DFT results

## D022 MoAl3
DFT-LDA results
softest optical mode frequency at q = 0 (negative if unstable): 198.8 cm-1

## Ge2Si3C3Sn2 (space group #160)
SevenNet-0 (machine-learned potential) results
softest optical mode frequency at q = 0 (negative if unstable): 22.07 cm-1

## In2TeO (space group #40)
MACE-MPA-0 (machine-learned potential) results
remark: doubtful: it relaxed to a cell whose proportions differ from the given one's by over 8%
softest optical mode frequency at q = 0 (negative if unstable): -61.28 cm-1

## NiAg2Zn (space group P4/mmm)
MACE-MPA-0 (machine-learned potential) results
softest optical mode frequency at q = 0 (negative if unstable): 91.58 cm-1

## Cd2AsCl (space group P3m1)
GGA-PBE results
softest optical mode frequency at q = 0 (negative if unstable): 28.98 cm-1

## RuPdTiSi6 (space group #156)
MACE-MPA-0 (machine-learned potential) results
softest optical mode frequency at q = 0 (negative if unstable): 48.40 cm-1

## ordered PtGe0.5Si0.5 (space group #26)
PET-MAD-S 1.6 (machine-learned potential) results
softest optical mode frequency at q = 0 (negative if unstable): -31.22 cm-1

## RuCoNi2 (space group R-3m)
PET-OMat-S (machine-learned potential) results
softest optical mode frequency at q = 0 (negative if unstable): 101.8 cm-1

## ordered Sn0.25Si0.75O2 (space group #160)
GGA-PBEsol results
softest optical mode frequency at q = 0 (negative if unstable): -195.1 cm-1

## wurtzite boron nitride
GGA-PBEsol results
softest optical mode frequency at q = 0 (negative if unstable): 468.0 cm-1
direction-averaged optical dielectric constant: 4.644
mean long-wavelength refractive index: 2.155
signed birefringence (nε − nω): 0.037
experiment: BN (hexagonal layered (hBN), P63/mmc): size of the birefringence = 0.9 (single crystal, at 250 nm, optically negative, imaging spectroscopic ellipsometry); BN (phase not stated): electronic permittivity = 4.5; BN (zincblende, F-43m): refractive index = 2.117 (visible range)

## ordered Hf0.5Zr0.5O2 (space group #115), +3.6% (001) biaxial strain
GGA-PBE results
softest optical mode frequency at q = 0 (negative if unstable): -87.29 cm-1

## α-cobalt diiodide
r²SCAN+rVV10 results
remark: not the ground state
softest optical mode frequency at q = 0 (negative if unstable): 73.05 cm-1

## SnGe2SiO8 (space group #47)
GGA-PBE results
softest optical mode frequency at q = 0 (negative if unstable): 119.2 cm-1
direction-averaged optical dielectric constant: 4.376
mean long-wavelength refractive index: 2.092

## ordered InSe0.5S0.5, sheet
GGA-PBEsol results
softest optical mode frequency at q = 0 (negative if unstable): 39.54 cm-1

## Hg2Zn2Se2TeS (space group #156)
PET-MAD-S 1.6 (machine-learned potential) results
softest optical mode frequency at q = 0 (negative if unstable): 22.48 cm-1

## ordered Nb0.5Ta0.5W (space group #99)
GGA-PBEsol results
softest optical mode frequency at q = 0 (negative if unstable): 120.3 cm-1